First-principles data

PBE+D3(BJ) gives Ta2Pt2SSe7 (Pm) (+0.75% biaxial strain in the (001) plane) a longest distance from Pt to its first shell of neighbours of 3.052 Å and a strain normal to the (001) plane of -0.784 %.
TPSS predicts that diamond (C) has a volume of 5.7 Å³ per atom. As measured, it has a volume of 5.67 Å³/atom (293 K, diffraction).
SCAN predicts that a two-dimensional structure of Cl<sub>3</sub>Cr (with the lattice vectors of CrBr<sub>3</sub>) has an ionization potential of 7.76 eV.
GGA-PBEsol predicts that ZrSiS4 (R-3m) has a density of states within about 0.2 eV of the Fermi level of 0.447 states/eV per atom.
GGA-PBEsol gives a two-dimensional structure of BiSbSeTe<sub>2</sub> (-3% uniaxial strain along the shortest lattice vector) a mean electron effective mass of 0.10 electron masses.
r²SCAN gives Cl<sub>2</sub>KTl (P-3m1) (remark: without LO-TO splitting) a highest zone-center phonon frequency of 160 cm⁻¹.
PET-MAD-S 1.6+D3(BJ) (machine-learned potential) gives S<sub>2</sub>Zr (I4<sub>1</sub>/amd) an energy relative to the P42/nmc structure of -101.0 meV/atom.
rev-vdW-DF2 predicts that Ge<sub>5</sub>Se<sub>7</sub>Sn<sub>3</sub>Te (Pm) (under +5.4% shear between [100] and [010]) (remark: doubtful) has a mean electron effective mass of 0.18 electron masses.
B3LYP predicts that GeHfO<sub>4</sub> (P-4m2) has a computed band gap of 2.63 eV.
PET-OMat-S (machine-learned potential) predicts that CaAl2 (Fd-3m) (on the lattice of BaAl2) has a lowest optical phonon at the zone centre (negative if imaginary) of 116.6 cm⁻¹.
GGA-PBE gives BaO<sub>6</sub>PbSrZr (Pmm2) a volume of 15.4 Å³ per atom.
PET-OMat-S (machine-learned potential) gives CoCuNiPt (Pmmm) a volume of 12.4 Å³ per atom.